First-principles data

Crystal & Space group & Case & Method & Remark & Result & experimental value \\
\hline
MgV2O4 & R3m & - & DFT-HSE06 & - & density of electronic states g(E) within roughly 0.4 eV on either side of the Fermi level 0.000 states/eV per atom; maximum atom-resolved spin moment 1.654 μB & MgV2O4 (tetragonally distorted spinel, I-4m2): ordered moment = 0.47 μB (for V, neutron diffraction) \\
Sn$_3$Ni$_5$ & No. 65 & - & DFT-r2SCAN & - & density of electronic states g(E) within roughly 0.4 eV on either side of the Fermi level 0.521 states/eV per atom & - \\
MnFeGa12 & Amm2 & Zn substituting for Ga (next to 1 Fe and 10 Ga), 1 in 24 & r2SCAN+SOC & doubtful: the cells may differ in a second way, such as a distortion that only some of them made, so their differences needn't come from the stated change & density of electronic states g(E) within roughly 0.4 eV on either side of the Fermi level 0.299 states/eV per atom & - \\
Cu$_4$CsS$_3$ & No. 123 & Mn-for-Cu substitution, sublattice concentration 1/16 & DFT-PBEsol & - & density of electronic states g(E) within roughly 0.4 eV on either side of the Fermi level 0.418 states/eV per atom; spin polarization near E$_F$ 20.97 %; M$_{tot}$ per cell 3.601 μB; maximum atom-resolved spin moment 3.358 μB & - \\
Sc$_2$As & No. 189 & - & DFT-PBEsol & - & density of electronic states g(E) within roughly 0.4 eV on either side of the Fermi level 1.104 states/eV per atom & - \\
In$_8$N$_5$As$_3$ & No. 156 & - & r2SCAN+rVV10 & - & density of electronic states g(E) within roughly 0.4 eV on either side of the Fermi level 0.086 states/eV per atom & - \\
Bi$_2$AuZr$_6$ & No. 157 & - & DFT-PBEsol & - & density of electronic states g(E) within roughly 0.4 eV on either side of the Fermi level 0.739 states/eV per atom & - \\
Nb3Cr3C & Fd-3m & Ti substituting for Nb, 1 in 12 & v2-sregTM & doubtful: the average over energy may be far from the value at the Fermi level itself, and can even change the other way & density of electronic states g(E) within roughly 0.4 eV on either side of the Fermi level 0.757 states/eV per atom & - \\
L12 PtMn$_3$ & - & Sn-for-Pt substitution, x_Sn = 25% & WC & - & density of electronic states g(E) within roughly 0.4 eV on either side of the Fermi level 1.126 states/eV per atom; spin polarization near E$_F$ -28.41 %; M$_{tot}$ per cell 43.62 μB; maximum atom-resolved spin moment 3.519 μB & - \\
Pd5AuAs & P4/mmm & Pt substituting for Pd (11-fold site), 1 in 20 & DFT-HSE06 & - & density of electronic states g(E) within roughly 0.4 eV on either side of the Fermi level 0.350 states/eV per atom & - \\
Mg5Rh6Cu & C2/m & Fe substituting for Rh (next to 2 Cu, 6 Mg and 6 Rh), 1 in 12 & DFT (LDA) & - & density of electronic states g(E) within roughly 0.4 eV on either side of the Fermi level 0.805 states/eV per atom; spin polarization near E$_F$ -12.42 %; M$_{tot}$ per cell 3.826 μB; maximum atom-resolved spin moment 2.997 μB & - \\
Al$_3$Cu$_2$NiScY$_2$ & No. 38 & - & r2SCAN+SOC & - & density of electronic states g(E) within roughly 0.4 eV on either side of the Fermi level 0.681 states/eV per atom & - \\
Mo$_5$W$_2$Nb$_5$ & No. 12 & - & HSEsol & - & density of electronic states g(E) within roughly 0.4 eV on either side of the Fermi level 0.482 states/eV per atom & - \\
ordered Si$_{0.5}$Sn$_{0.5}$ & No. 119 & - & DFT-r2SCAN & - & density of electronic states g(E) within roughly 0.4 eV on either side of the Fermi level 0.074 states/eV per atom & - \\
CuIr$_4$La$_2$Si$_3$ & No. 115 & - & DFT-PBEsol & - & density of electronic states g(E) within roughly 0.4 eV on either side of the Fermi level 0.511 states/eV per atom & - \\
AlTa$_4$Si & No. 97 & Ti-for-Ta substitution, sublattice concentration 1/16 & DFT-r2SCAN & - & density of electronic states g(E) within roughly 0.4 eV on either side of the Fermi level 0.567 states/eV per atom & - \\